[r²SCAN] KCl3 in P2/m: volume per atom = 32.6 Å³ per atom
[r²SCAN] Pm4Bi2O9 in C2/m: volume per atom = 16.8 Å³ per atom
[r²SCAN] ScReSi in P-62m: volume per atom = 15.8 Å³ per atom
[r²SCAN] CaAu2Al in R-3m: volume per atom = 21.7 Å³ per atom
[GGA-PBE] NaAlS2 in Pna2_1: volume per atom = 23.6 Å³ per atom
[r²SCAN+U] Cs2CoO3 in C2: volume per atom = 24.5 Å³ per atom
[r²SCAN+rVV10] Li2ErYTe4 in R-3m: volume per atom = 28.3 Å³ per atom
[r²SCAN] Y2ScB4N in R3m: volume per atom = 11.9 Å³ per atom
[r²SCAN] RbCa2H5 in I4/mcm: volume per atom = 16.9 Å³ per atom
[r²SCAN] Li4OsNbO7 in P1: volume per atom = 10.3 Å³ per atom
[r²SCAN] α-PbO2-type SnO2 in Pbcn: volume per atom = 11.9 Å³ per atom [measured: SnO2 (P42/mnm): volume 11.92 Å³/atom (diffraction)]
[r²SCAN] HfPtSb in F-43m: volume per atom = 21.8 Å³ per atom
[r²SCAN] BaHg2InTe4 in P222: volume per atom = 35.4 Å³ per atom
[r²SCAN+U+rVV10] Ni2MnIn3Cl9 in Cmmm: volume per atom = 23.0 Å³ per atom
[r²SCAN] Li3Sc3Ni2Sn3 in Imm2: volume per atom = 17.0 Å³ per atom
[HSEsol] In2ZrBr6 in Fm-3m: volume per atom = 31.3 Å³ per atom
[r²SCAN] PdTlPb in Cmce: volume per atom = 24.0 Å³ per atom
[r²SCAN] chalcopyrite MgGeP2: volume per atom = 22.1 Å³ per atom
[GGA-PBE] spinel Na2WO4: volume per atom = 14.1 Å³ per atom [measured: volume 13.59 Å³/atom (298 K, diffraction)]
[r²SCAN+U] NdCu3FeTi3O12 in R-3: volume per atom = 10.3 Å³ per atom
[r²SCAN+rVV10] Li6OF4 in R-3m: volume per atom = 9.0 Å³ per atom
[GGA-PBE] BeBC in P-3m1: volume per atom = 6.6 Å³ per atom
[r²SCAN] RbAgCu2F6 in P4/nbm: volume per atom = 13.2 Å³ per atom
[GGA-PBE] cubic antiperovskite Sr3PbO: volume per atom = 28.2 Å³ per atom [measured: volume 27.32 Å³/atom (diffraction)]